Computed values

Nb4PtRu3Si8 (space group I-42m)
functional: r²SCAN
density of electronic states g(E) within roughly 0.4 eV on either side of the Fermi level: 0.571 states/eV per atom

Ti6Cr7 (space group R-3m)
functional: r²SCAN
remark: doubtful: it includes the strain energy of another functional's geometry
heat of formation: 0.14 eV/atom

zinc selenide (space group R3m), under biaxial strain of +1.5% in the (0001) plane, other dimensions fixed
functional: HSE
theoretical lowest direct bandgap: 2.213 eV
experiment: unstrained ZnSe (F-43m): band gap = 2.7 eV (bulk)

Ge4IrNi4PdSi2 (space group I4mm)
functional: r²SCAN
volume: 13.8 Å3/atom

CdCu2Y2 (space group P4/mbm)
functional: r²SCAN
volume: 21.0 Å3/atom

Pt7Pb (space group Fm-3m), on the lattice of Pt7Ge
functional: GFN1-xTB (tight binding)
bulk modulus B0: 248 GPa

Ta3Co3Cu4 (space group P3m1)
functional: r²SCAN
total magnetic moment per atom: 0.52 μB/atom

As2BiCd4K4Sb (space group I4mm), biaxially strained by -1.2% in the (110) plane
functional: AM05
strain energy Es: 1.533 meV/atom
average in-plane stress (tensile positive): -0.713 GPa

Au3Ni4 (space group C2/m)
functional: GGA-PBEsol
total magnetic moment per atom: 0.22 μB/atom

Ga3Ti2Zn (space group Cmmm)
functional: r²SCAN
heat of formation: -0.47 eV/atom

CuP2Zr (space group P4/nmm), under an applied pressure of 1.5 GPa
functional: r²SCAN
cell length a: 3.585 angstrom
c-axis lattice parameter: 9.285 angstrom
calculated density: 6.031 g/cc
average nearest-neighbour interatomic distance: 2.509 angstrom
d_min(Cu–first shell): 2.399 angstrom
maximum first-shell bond length around copper: 2.535 angstrom

gold(III) chloride (space group P21/c), biaxially strained by +1.5% in the (001) plane
functional: rev-vdW-DF2
volume: 26.2 Å3/atom
experiment: unstrained AuCl3 (P21/c): volume = 26.81 Å³/atom (diffraction)

Co2Ta (space group Fd-3m)
functional: GGA-PBEsol
remark: without LO-TO splitting
highest Γ-point phonon frequency: 376 1/cm

GeSe3Sn3Te (space group Imma), Imma-type order, 50% pairs of dissimilar atoms
functional: SG4
remark: doubtful: it includes the strain energy of another functional's geometry
heat of formation: -0.33 eV/atom

C9H3I2NO2S (space group C2/c)
functional: rVV10
remark: doubtful
harmonic average of the effective mass of holes over crystal directions: 4.420 m_0

FeRh2S4 (space group P-1), -1% [001] uniaxial strain
functional: GGA-PBEsol
volume: 14.5 Å3/atom

NiRu5Si6 (space group C2/m)
functional: MACE-MPA-0 (machine-learned potential)
remark: without LO-TO splitting
highest Γ-point phonon frequency: 386 1/cm

Cu2GeS2Te (space group Imm2)
functional: GGA-PBEsol
remark: doubtful: the gap is so narrow that the bands may be crossed or inverted
theoretical lowest direct bandgap: 0.167 eV

AgTaO3 (space group C2/m)
functional: r²SCAN
remark: doubtful: two programs disagree under PBEsol
extinction coefficient at 193 nm: 1.191

Mn2Fe3Pd2Ni3 (space group P4/mmm), on the lattice of Mn2Fe3Co2Ni3
functional: HSE
theoretical band gap Eg: 0.00 eV

Cd2Hg2SSe3 (space group P3m1)
functional: PET-MAD-S 1.6 (machine-learned potential)
heat of formation: -0.50 eV/atom

ClK2N2 (space group C2/m), +0.75% [100] uniaxial strain
functional: GGA-PBEsol
density of electronic states g(E) within roughly 0.2 eV on either side of the Fermi level: 0.536 states/eV per atom
strain energy Es: 0.074 meV/atom
σ_uniaxial (tensile > 0): 0.147 GPa

CaK2Se4Zr (space group P2/m)
functional: HSE
theoretical lowest direct bandgap: 1.597 eV

FHHgO (space group Pmn21)
functional: GGA-PBEsol
heat of formation: -1.05 eV/atom